First-principles data

According to RPBE, neutral V_O (next to 1 Al) in In2GaAlO6 in #187 (30-atom supercell, referenced to the pure elements) (remark: doubtful: it includes the strain energy of another functional's geometry) has a formation energy E_f of 4.29 eV.
At the r²SCAN+D3(BJ) level, Sb substituting for Se (site 2 of 3) in InGa3TeSe3 in P3m1 (1 in 12) (remark: doubtful: the moment doesn't fit the electron count, so bands are partly filled on this k-mesh) shows a cell spin magnetic moment of 0.779 μ_B and a largest local spin magnetic moment μ_spin of 0.212 μ_B.
When NaS (R-3m) is measured, the volume is 26.23 Å³/atom (diffraction). At the PET-OMAD-S+D3(BJ) (machine-learned potential) level, alpha-NaS in P-62m shows a volume per atom of 20.8 Å^3/atom.
At the DFT (PBE) level, GeHf2O6 in #21 shows a formation energy of -2.72 eV atom⁻¹.